1. tungsten trisulfide (WS₃) (P6/mmm, hexagonal): DFT (r2SCAN) volume per atom 27.6 Å³/atom
2. LuInGa₂N₄ (I-4, tetragonal): r²SCAN+D3(BJ)-ATM volume per atom 13.5 Å³/atom
3. Mg₃Ir₂RhIn₃ (P-62m, hexagonal): DFT (r2SCAN) volume per atom 17.5 Å³/atom
4. CoNi₃Cu₂Sn₂ (Fmmm, orthorhombic), at 1.5 GPa: DFT (PBEsol) volume per atom 12.6 Å³/atom
5. ordered CsCl₀.₅Br₀.₅ (P4/mmm, tetragonal): DFT (PBEsol) volume per atom 44.0 Å³/atom
6. PtAg₂Cu₄ (I4/mmm, tetragonal): rMS-RPBEl volume per atom 15.1 Å³/atom
7. ScPtNiGa (P-6m2, hexagonal): DFT (PBEsol) volume per atom 15.5 Å³/atom
8. potassium lanthanum sulfide (KLaS₂) (R-3m, rhombohedral): DFT (PBEsol) volume per atom 28.2 Å³/atom; vs experiment: volume 28.79 Å³/atom (300 K, diffraction)